Simulation summary

Crystal	Symmetry	Theory	Remark	Volume [Å³ per atom]	measured
Pd3PtP2Te6	P-3m1	GGA-PBEsol	-	22.2	-
Ba3SrIr8Cu2Sb6	Fmm2	GGA-PBEsol	-	21.2	-
Ti6MoW3Rh2	I4mm	GGA-PBEsol	-	15.1	-
MnPt4Co2Ni2	Immm	SevenNet-0 (machine-learned potential)	-	13.4	-
Bi2SbAs5Te6	Pm	r²SCAN	-	30.2	-
RaPo3	P4/mbm	r²SCAN	-	40.3	-
CaPt3P	I4mm	PET-OMat-S (machine-learned potential)	-	17.8	-
PtBiSe	P2_13	r²SCAN	-	22.9	-
V3C	Pmmn	PET-OMat-S (machine-learned potential)	-	11.7	-
Sn5CdTe3Se3	P1	PET-MAD-S 1.6 (machine-learned potential)	-	30.5	-
TaMo5Mn2Ru4	I4mm	MACE-MPA-0 (machine-learned potential)	-	14.5	-
Lu2NbVO8	I-4m2	DFT-LDA	-	12.8	-
Al2B2PAs3	P1	GGA-PBEsol	doubtful: it relaxed to a cell whose proportions differ from the given one's by over 8%	17.4	-
MgGa2SnAs4	I-42m	SevenNet-l3i5+D3(BJ) (machine-learned potential)	-	25.3	-
Nb2MoWSe8	Pmm2	GFN1-xTB (tight binding)	-	18.5	-
hexagonal YH3O3	-	GGA-PBEsol	-	8.4	volume 8.59 Å³/atom (diffraction)
Ca2Zn4AlSn3	C222	SG4	-	21.6	-
TlGa3S4	I422	DFT-LDA	-	20.7	-
Ru2Te3	R-3	BEEF-vdW	-	23.4	-
chalcopyrite magnesium silicon phosphide	I-42d	HSE	-	20.7	volume 20.65 Å³/atom (diffraction)
Ni2Pd2Cu	Cmcm	MACE-MPA-0 (machine-learned potential)	-	13.0	-
Ca4LaSe5	I4/mmm	PET-OMat-S (machine-learned potential)	-	27.0	-
Ru12AlGa2	I4/m	PET-OMat-S (machine-learned potential)	-	13.9	-
SnZnGe2O6	C2/c	GGA-PBEsol	-	14.7	-
Ba6Sr2Mg	Cm	PET-MAD-S 1.6 (machine-learned potential)	-	56.0	-
SrPb4S5	Immm	PET-OMat-S (machine-learned potential)	-	27.3	-
galena (lead sulfide)	-	GGA-PBEsol	-	25.6	volume 26.15 Å³/atom (diffraction)
Ti2In3	P4/m	GGA-PBEsol	-	19.2	-
Fr4NaLi3Te4	I-42m	r²SCAN	-	38.1	-
TaMoRuRh5	Amm2	SOGGA	-	13.9	-
BaMoWO6	P312	GGA-PBEsol	-	15.2	-
LaFeGe2	P2_1/m	r²SCAN	-	19.3	-